First-principles data

Bi12AuIn19O48 in P1, No. 1 by r2SCANh → heat of formation -1.5 eV/atom
Nb3CuC2S2 in P3m1, No. 156 by r2SCAN meta-GGA → bulk modulus K 199 GPa
Fe7Co11 in Cmmm, No. 65, compare: mixture by LDA against the same mixture relaxed again → LDA energy relative to the mixture of competing phases 32 meV/atom
Cu2MgGeO4 in P2/m, No. 10 by HSE06 hybrid DFT → magnetization M 0.0 Bohr magnetons per atom
CuAu-ordered AgInSe2 by r2SCAN+rVV10 → bulk modulus K 54 GPa; vs measured: AgInSe2 (chalcopyrite, I-42d): bulk modulus 42 GPa
AlTi6O3 in P63/mmc, No. 194 by DFT (PBEsol) → volume per atom 12 Å3/atom
KSc3In2Se6 in Cmcm by r2SCAN+rVV10 → volume per atom 25 Å3/atom
Cs2GeSb2 in Ibam, No. 72 by DD-r2SCANH with spin-orbit coupling → energy by which the lowest direct gap exceeds the band gap with the DD-r2SCANH functional 0.15 eV
CuAl2VN4 in I-4, No. 82 by r2SCAN meta-GGA → D_calc 4.38 g cm⁻³, cohesive energy (E_coh) 5.38 eV/atom
Ba2NbO4 in I4/mmm, No. 139 by r2SCAN+rVV10 → modulus of elasticity in shear 57 GPa, tensile modulus 149 GPa
Zr6In4C3H2 in P3m1, (0001) surface by r2SCAN meta-GGA → surface energy 0.4 J m⁻²
MgTi3V2Si2O16 in C2/m, No. 12 by DFT (PBEsol) → bulk modulus K 92 GPa
β-Sb2O3 by r2SCAN meta-GGA → volume per atom 17 Å3/atom; vs measured: volume 16.50 Å³/atom (diffraction)
Ba4Sb2Te in I-42d, No. 122 by r2SCAN+rVV10 → bulk modulus K 31 GPa
Lu6Zr21C26 in I4mm, No. 107 by r2SCAN meta-GGA → largest atom-resolved magnetic moment 0.02 μ_B, saturation magnetization 0.01 T, magnitude of the spin polarization at the Fermi level 10 %
Ca2Hf3O8 in C2/m, No. 12 by HSE06 hybrid DFT → calculated energy band gap 5.8 eV
Sr10O(AsO4)6 in P-6, No. 174 by HSE06 hybrid DFT → magnetization M 0.0 Bohr magnetons per atom
Ba8SiO6 in I4/mmm, No. 139, (001) slab by r2SCAN meta-GGA → surface energy 0.3 J m⁻²
skutterudite Co2Ge3S3 in R-3, (10-11) surface, no spin by r2SCAN meta-GGA → ionisation energy 4.8 eV
Pd4VMo7N6 in R3m, No. 160 by r2SCAN meta-GGA → volume per atom 12 Å3/atom
Sr5Bi2Te2 in P21 by r2SCAN+rVV10 → modulus of elasticity in shear 21 GPa, tensile modulus 52 GPa
Li3TlTiSe4 in Pnma by HSE06 hybrid DFT → calculated energy band gap 2.7 eV
Ba2LuSi2O6F3 in P4/mmm by r2SCAN meta-GGA → heat of formation -3.5 eV/atom
Zr3Ta6PbSnC7 in P-3m1 by r2SCAN meta-GGA → heat of formation -0.7 eV/atom